Calculated properties

At the PBEsol level, CaHgBr2 (No. 166) shows an elastic stiffness constant C13 of 3.36 GPa, an elastic stiffness constant C33 of 8.50 GPa, an elastic stiffness constant C44 of 2.11 GPa, a Poisson's ratio (Voigt–Reuss–Hill average) of 0.262, a longitudinal wave speed cL in a polycrystal of 1.711 km/s and a transverse wave speed cT in a polycrystalline solid of 0.972 km/s. At the HSE06 level, Ca5Au4Ge (No. 123) shows a theoretical band gap of 0.0 eV. At the HSE03+SOC level, BaCa2Sn(001) (No. 63) (13.5 Å thick film) shows a N(E) within ~0.2 eV of EF of 0.846 states/eV per atom. According to PBEsol, zinc substituting for indium (ZnIn) in indium monobromide (InBr) (No. 63) (1 of 12 replaced) has a lattice parameter along the a axis of 4.541 Å, a b lattice parameter of 11.88 Å, a unit-cell parameter c of 4.317 Å, an average distance from the dopant site to its 9 nearest neighbors of 3.196 Å and a relative change in mean atomic volume of -3.800 %. According to HSE06, Ta4Ru2NiPdSn4 (No. 82) has a density of 11.40 g cm⁻³, an average nearest-neighbor distance of 2.604 Å, a lattice parameter along the a axis of 6.112 Å, a unit-cell parameter c of 12.22 Å, an average distance d_avg from Ni to the 8 nearest atoms of 2.616 Å and an average distance d_avg from Pd to the 8 nearest atoms of 2.679 Å. At the PBEsol level, ilmenite cadmium metastannate shows a lattice parameter along the a axis of 5.482 Å and a unit-cell parameter c of 14.96 Å. Measurements on it find a = 5.453, c = 14.96 Å (ilmenite, 298 K). According to HSE06, ruthenium substituting for zirconium (RuZr) in monoclinic zirconium oxide (x_Ru = 12.5%) has a lattice parameter along the a axis of 5.131 Å, a b lattice parameter of 5.140 Å, a unit-cell parameter c of 5.337 Å, an average distance from the dopant site to its 7 nearest neighbors of 2.142 Å and a relative change in mean atomic volume of -0.945 %. According to rev-vdW-DF2, Rh2Pt(110) (No. 139) (9.5 Å thick film) has a N(E) within ~0.2 eV of EF of 1.777 states/eV per atom. At the TM level, a neutral vacancy on the lead sublattice (VPb) in Tl2PbHfSe4 (No. 15) (vs. pure elements, 32 atoms/cell) (remark: doubtful: it includes the strain energy of another functional's geometry) shows a formation energy of 2.5 eV. According to PBEsol, a (11-20)-oriented surface of potassium chromite (KCrO2) (No. 194) (4.6 Å thick film) (remark: not the ground state) has a work function of 2.1 eV. According to PBEsol, YbNi2Si2(100) (No. 139) (7.8 Å thick film) has a work function of 4.2 eV. According to PBEsol, B substituting for Zn in chalcopyrite ZnGeP2 (1 in 10) has a theoretical largest energy gap near the Fermi level of 0.910 eV and a theoretical E_LUMO − E_HOMO of 0.000 eV. Experimentally, undoped ZnGeP2 (I-42d) has a band gap of 2.0 eV (single crystal, absorption edge and electroreflectance).